Calculated properties

MACE-MPA-0 (machine-learned potential) gives HfNiGeSi in P4/nmm an elastic stiffness c44 of 100.1 GPa, a polycrystalline Poisson's ratio ν (Hill average) of 0.240, a longitudinal sound velocity vl (polycrystalline) of 5.044 km/s, a polycrystalline shear wave velocity of 2.950 km/s and a Debye temperature from elastic constants of 390.2 K. r²SCAN-L gives Sc4C3 in I-43d (-2.4% biaxial strain in the (110) plane) a V/N of 13 Å³ per atom. PET-OMat-S (machine-learned potential) predicts that IrFe4 in I4/m has a formation enthalpy of 0.0 eV atom⁻¹. DD-r²SCANH predicts that Be7HgS5Se3 in P3m1 has a theoretical direct band gap of 2.436 eV and an optical transition energy (median) of 8.279 eV. EAM (force field) gives CoPd2 in Cmcm a G_Hill of 61.19 GPa, a polycrystalline Young's modulus (Hill) of 166.7 GPa, a polycrystalline Poisson's ratio ν (Hill average) of 0.362, a longitudinal sound velocity vl (polycrystalline) of 5.083 km/s, a polycrystalline shear wave velocity of 2.361 km/s and a Debye temperature from elastic constants of 330.8 K. PBEsol predicts that WCrN2 in Cm (-1.5% biaxial strain in the (001) plane) has a distance from N to its farthest first-shell neighbor of 2.117 Å and a strain perpendicular to the (001) plane of 0.981 %. r²SCAN predicts that Zr2WVC4 in R-3m (on the lattice of VWTi2C4) has an optical reflectance for 589 nm light of 47.52 %, a real part of the complex refractive index at 589 nm of 2.908, an absorption index k at 589 nm of 2.625, a real part of the complex refractive index at 193 nm of 2.260 and an absorption index k at 193 nm of 2.052. TPSS gives delafossite CuScO2 in R-3m (remark: doubtful) a hole effective mass (harmonic mean over directions) of 0.981 m₀. PBEsol predicts that AlInS3 in P63/mmc (-1% biaxial strain in the (10-10) plane) has a total energy per atom referenced to zero strain of 1.585 meV/atom and a mean in-plane stress σ∥ (positive = tensile) of -1.203 GPa. PET-OMAD-S (machine-learned potential) predicts that Zn2Cd3S5 in I-4m2 has an elastic stiffness c44 of 31.42 GPa, a polycrystalline Poisson's ratio ν (Hill average) of 0.346, a longitudinal sound velocity vl (polycrystalline) of 4.544 km/s, a polycrystalline shear wave velocity of 2.207 km/s and a Debye temperature from elastic constants of 261.9 K. LDA predicts that PtVTiS6 in Cm (-1% biaxial strain in the (010) plane) has a maximum spin magnetic moment on a single atom of 0.851 μ_B, a total energy per atom referenced to zero strain of 1.310 meV/atom and a mean in-plane stress σ∥ (positive = tensile) of -1.280 GPa. vdW-DF-C09 gives Al6CuNiIr2 in Amm2 (at 2.5 GPa) a theoretical electronic band gap of 0.0 eV. SevenNet-l3i5 (machine-learned potential) predicts that HgKNO3Cl2 in P63/mmc has a lowest zone-center optical phonon frequency (negative if imaginary) of -44.56 cm-1. HSE06@PBE gives Sr3As2O8 in R-3m a theoretical direct band gap of 6.101 eV. rev-vdW-DF2 gives AlGeTe3 in P-31m a formation enthalpy of -0.2 eV atom⁻¹. MACE-MPA-0 (machine-learned potential) predicts that InMn2Ti in P4/mmm has a G_Hill of 51.59 GPa, a polycrystalline Young's modulus (Hill) of 131.5 GPa, an elastic stiffness c11 of 178.9 GPa, an elastic stiffness c12 of 52.32 GPa, an elastic stiffness c13 of 85.26 GPa and an elastic stiffness c33 of 98.30 GPa. PBE0 predicts that ZrMnF6 in R-3 has a theoretical electronic band gap of 6.4 eV. SevenNet-l3i5 (machine-learned potential) gives AgNi3 in Pmm2 a formation enthalpy of 0.2 eV atom⁻¹. PET-OMat-S (machine-learned potential) predicts that MoHfTi2C4 in C2/m has a formation enthalpy of -0.7 eV atom⁻¹. r²SCAN predicts that NiKO6I in P312 (-1.2% uniaxial strain along [0001]) has an E_onset (α = 10 μm⁻¹) of 1.934 eV, an optical reflectance for 589 nm light of 30.29 %, a real part of the complex refractive index at 589 nm of 3.117, an absorption index k at 589 nm of 0.967, a real part of the complex refractive index at 193 nm of 1.251 and an absorption index k at 193 nm of 0.640. LDA predicts that Bi4AuPd2 in R-3m has a DOS near EF (about ±0.2 eV) of 0.401 states/eV per atom. r²SCAN predicts that double perovskite NbCrSr2O6 (no spin) has an a-axis lattice constant of 7.838 Å, a ρ_calc of 5.740 g/cm^3 and an average distance from each atom to its closest neighbor of 2.105 Å. As measured, NbCrSr2O6 (Fm-3m) has a = 7.89 Å. PBEsol predicts that ZrHfCN in P4mm has a formation enthalpy of -1.5 eV atom⁻¹. PBEsol gives FeScC2 in Amm2 a polycrystalline Poisson's ratio ν (Hill average) of 0.277, a longitudinal sound velocity vl (polycrystalline) of 7.990 km/s, a polycrystalline shear wave velocity of 4.441 km/s and a Debye temperature from elastic constants of 678.1 K. r²SCAN predicts that In3CuAg2 in P3m1 has an a-axis lattice constant of 3.212 Å, a unit-cell edge length c of 13.52 Å, a ρ_calc of 8.575 g/cm^3 and an average distance from each atom to its closest neighbor of 2.822 Å. r²SCAN+D3(BJ) gives ZnSn2MgO4 in Imm2 a formation enthalpy of -1.6 eV atom⁻¹. r²SCAN+D3(BJ) predicts that Sn2In3IrScY2 in Amm2 has a DOS near EF (about ±0.2 eV) of 0.264 states/eV per atom. AM05 gives rutile MoO2 in P42/mnm (+1.5% biaxial strain in the (110) plane) a theoretical electronic band gap of 0.0 eV. BLYP+D3 predicts that MgCd3S2Te2 in Pmm2 has a hole effective mass (harmonic mean over directions) of 0.280 m₀. r²SCAN gives Ta2Ge3 in C2/m a theoretical electronic band gap of 0.0 eV. r²SCAN predicts that CdFe2Si in P4/mmm (remark: doubtful: it relaxed to a cell whose proportions differ from the given one's by over 8%) has a formation enthalpy of 0.1 eV atom⁻¹. WC gives Li3SbS4 in I4/mmm a V/N of 18 Å³ per atom.